Computed values

compound, symmetry, case, functional, remark, result, lab value
Sr₂HfPbO₆, "P4/m, no. 83", -, MACE-MPA-0+D3(BJ) (machine-learned potential), -, formation energy per atom -2.78 eV/atom, -
4H-Cu, P63/mmc, -, r²SCAN, -, lowest zone-centre optic mode frequency (negative when imaginary) 81.81 cm⁻¹, -
diiron boride (Fe₂B), "I4/mcm, no. 140", -, GGA-PBEsol, -, net magnetic moment μ 1.09 Bohr magnetons per atom, "saturation moment per atom = 1.27 μB (0 K, absolute saturation)"
Y3TaO7, C2221, -, CHGNet 0.3.0 (machine-learned potential), -, volume 13.7 Å³ per atom, volume = 13.17 Å³/atom (diffraction)
Pt₆GeSi₂, "P6̄2m, no. 189", -, GGA-PBE, -, volume 15.3 Å³ per atom, -
orthorhombic silicon diselenide, -, +1.5% (001) biaxial strain, r2SCAN+D3(BJ), -, volume 28.8 Å³ per atom, unstrained SiSe2 (Ibam): volume = 28.25 Å³/atom (diffraction)
cupric oxide (CuO), "P4₂/mmc, no. 131", +1% uniaxial deformation along [100], PET-OMat-S (machine-learned potential), -, volume 11.1 Å³ per atom, unstrained CuO (C2/c): volume = 9.85 Å³/atom (diffraction)
Sn₄Se₅S₃, "Cm, no. 8", -, r²SCAN, -, min. S–1NN distance 2.592 angstrom; maximum distance from S to its first-shell neighbors 2.605 angstrom, -
GaAl2PAs2, I-4m2, +2% biaxial strain in the (001) plane, r²SCAN, -, E_strain 6.730 meV per atom; avg. in-plane stress (+ = tension) 2.420 GPa, -
PtSSe, -, sheet, HSE06@PBE, doubtful, electron affinity 4.66 eV, -
ScIn₂GaO₆, "R3, no. 146", -2.4% (0001) biaxial strain, GGA-PBE, -, calculated band gap Eg 2.37 eV, -
YAl₃O₆, "R3̄, no. 148", -, GGA-PBEsol, -, εs 11.3, -
Ba₂NbSnO₆, "P4/mmm, no. 123", "under biaxial strain of +1.6% in the (110) plane, other dimensions fixed", PET-OMat-S (machine-learned potential), -, E_strain 5.597 meV per atom; avg. in-plane stress (+ = tension) 3.643 GPa, -
Mg2SiSe6S, -, sheet, HSE, doubtful, VBM depth below vacuum 6.57 eV, -
In4P2AsSb, I-42m, -, GGA-PBE, -, formation energy per atom -0.18 eV/atom, -
Ti4CN3, Cmmm, -0.8% biaxial strain in the (010) plane, GGA-PBEsol, -, N(E) within ~0.2 eV of EF 0.349 states/eV per atom; E_strain 2.827 meV per atom; avg. in-plane stress (+ = tension) -5.916 GPa, -
SnHf₅N₈, "R3̄m, no. 166", -, MACE-MPA-0 (machine-learned potential), -, bulk modulus B0 176 GPa, -
Sr₂HfTiO₆, "Amm2, no. 38", -, LDA, -, formation energy per atom -3.67 eV/atom, -
PbGeBiAs, "R3m, no. 160", +0.75% (101̄0) biaxial strain, rev-vdW-DF2, -, N(E) within ~0.2 eV of EF 0.372 states/eV per atom; average Fermi velocity 9.410 10⁵ m/s; E_strain 0.793 meV per atom; avg. in-plane stress (+ = tension) 0.658 GPa, -
YScInN₃, "P3m1, no. 156", -, GGA-PBE, -, lattice parameter a 3.355 angstrom; unit cell dimension c 8.042 angstrom; mass density 6.156 g/cm3; mean nearest-neighbour distance 2.330 angstrom; min. N–1NN distance 2.273 angstrom; maximum distance from N to its first-shell neighbors 2.396 angstrom, -
niobium phosphide (NbP), "I4₁md, no. 109", -, SCAN, -, volume 15.8 Å³ per atom, -
BiCrS2Br2, Pmm2, +3.6% uniaxial strain along [010], rev-vdW-DF2, -, lattice parameter a 3.737 angstrom; lattice parameter b 5.360 angstrom; unit cell dimension c 8.028 angstrom; mass density 5.008 g/cm3; mean nearest-neighbour distance 2.615 angstrom; min. Br–1NN distance 2.532 angstrom, -
InGa₅N₄As₂, "Cm, no. 8", +3% uniaxial deformation along [010], MACE-MPA-0 (machine-learned potential), -, volume 16.0 Å³ per atom, -
Cd2SSe, C2, -, PET-OMAD-S (machine-learned potential), -, formation energy per atom -0.60 eV/atom, -
CuPt-ordered In₂AsSb, "R3m, no. 160", -0.8% (112̄0) biaxial strain, PET-OMat-S (machine-learned potential), -, volume 32.7 Å³ per atom, -
beta-zirconium nitride iodide, -, -1% (0001) biaxial strain, MACE-MPA-0+D3(BJ) (machine-learned potential), -, volume 20.6 Å³ per atom, -
TaWC, "P3m1, no. 156", -, GGA-PBEsol, -, ρ0λ within the basal plane 11.62 10⁻¹⁶ Ω m²; ρ0 × λ (∥ c) 9.931 10⁻¹⁶ Ω m², -
VNbO₅, "Pm, no. 6", +0.8% (001) biaxial strain, GGA-PBEsol, -, maximum distance from Nb to its first-shell neighbors 2.103 angstrom; strain perpendicular to the (001) plane -0.159 %, -
Cd2SeTe, R-3m, -, SevenNet-0 (machine-learned potential), -, bulk modulus B0 54 GPa, -
LiNbSO, "P222₁, no. 17", -, GGA-PBE, -, volume 16.1 Å³ per atom, -
KLiTe₂, "P6₃/mmc, no. 194", -, PW91, -, lowest zone-centre optic mode frequency (negative when imaginary) -35.72 cm⁻¹, -
Co₃NiCu₃Hg, "P6̄m2, no. 187", using the Co₃NiCu₃Zn cell parameters, GGA-PBE, -, net magnetic moment μ 0.60 Bohr magnetons per atom, -